Computed values

Formula & Symmetry & System & Theory & Remark & Result & measured \\
\hline
MgMo$_6$S$_8$ & No. 148 & (01$\bar{1}$2) slab & r²SCAN & - & surface energy 0.55 J/m² & - \\
GeClF$_3$ & No. 160 & (11$\bar{2}$0) slab, against: InP & r2SCAN+rVV10 & - & ionisation energy by the slab's functional 8.97 eV; electron affinity by the slab's functional 3.75 eV & - \\
(001) surface of Ge-containing Si at −3% strain and a relative Sb chemical potential of −0.07 eV & - & - & r²SCAN & - & surface energy 0.410 J/m²; clearing potential -0.983 eV; distance to a phase boundary 0.91 eV; segregation energy -0.0436 eV & - \\
PbNiTeO$_6$ & No. 149 & - & r2SCAN+U & - & volume 13.3 Å³ per atom & - \\
rock-salt ThC & - & - & PBE & - & net magnetic moment 0.00 μB per atom & - \\
WB$_2$P$_4$ & No. 186 & - & HSE06 with spin-orbit coupling & - & narrowing of HSE06's band gap by spin-orbit coupling 0.05 eV & - \\
Mg4Rh3PtGa & I4mm & - & r²SCAN & - & volume 15.2 Å³ per atom & - \\
TlCu$_3$Se$_2$ & No. 12 & - & HSE06 & - & calculated band gap 0.75 eV & - \\
ordered Ba$_{0.75}$Sr$_{0.25}$O & No. 221 & - & r²SCAN & - & density 5.74 g/cm³; energy above competing phases 36 meV/atom; cohesive energy 5.19 eV/atom & - \\
NaGa$_2$F$_7$ & No. 74 & element: Na, temperature: 600, vacancies: 2 & PET-MAD, by classical dynamics & an upper limit & log10 of Na's tracer diffusion coefficient (or its upper limit) at 600 K with 2% of its sites empty, in dynamics under a universal potential -6.74 cm²/s; log10 of Na's ionic conductivity (or its upper limit) at 600 K with 2% of its sites empty, in dynamics under a universal potential -2.40 S/cm & - \\
BaNbF6 & P-1 & - & r2SCAN, with faces that a learned potential relaxed and DFT didn't & - & formation energy of a 5 nm particle, from slabs that a learned potential relaxed and DFT didn't -3.627 eV per atom & - \\
C1b MgAgAs & - & (110) slab & PBE & - & surface energy 0.54 J/m² & - \\
Mg$_2$Pt & No. 140 & (110) slab & r²SCAN & - & surface energy 1.12 J/m² & - \\
4-fold vacancy next to a single Sn atom in polar HfO$_2$ (Δμ(O) = −2 eV) & - & - & VASP (HSE06 single points, Freysoldt) & Fermi level 2 eV below the conduction edge & formation energy 3.27 eV & - \\
Zn$_3$Te$_2$I$_2$ & No. 122 & - & r2SCAN+rVV10 & - & density 5.30 g/cm³; cohesive energy 2.44 eV/atom & - \\
Gd$_2$(CN$_2$)$_3$ & No. 12 & - & r²SCAN & - & volume 13.2 Å³ per atom & - \\
Y$_2$WO$_6$ & No. 113 & - & r²SCAN & - & net magnetic moment 0.00 μB per atom & - \\
Tl$_2$ZrBr$_6$ & No. 128 & - & DD-r2SCANH with spin-orbit coupling & - & calculated band gap 4.29 eV & - \\
Cr2RuC2 & Cmcm & - & r²SCAN & - & density 7.72 g/cm³; energy above competing phases 170 meV/atom; cohesive energy 5.53 eV/atom; states at Fermi level 0.38 per eV per atom & - \\
TmBO3 & Cmcm & - & r²SCAN & - & density 7.26 g/cm³; energy above competing phases -54 meV/atom & - \\
Sr6YSc(BO3)6 & R-3 & - & r²SCAN & - & volume 12.6 Å³ per atom & volume = 12.62 Å³/atom (diffraction) \\
BaSrScAlPo$_5$ & No. 62 & - & r2SCAN+rVV10 & - & density 6.97 g/cm³; energy above competing phases 23 meV/atom; cohesive energy 3.90 eV/atom & - \\
IrTe$_2$ & No. 62 & (100) slab & RPBE & - & adsorption energy of O by RPBE 1.83 eV; adsorption energy of OH by RPBE 0.70 eV; adsorption energy of O less that of OH by RPBE 1.13 eV & - \\
ordered Na$_{0.5}$Li$_{0.5}$F & No. 166 & - & r²SCAN & - & formation energy -3.02 eV per atom & - \\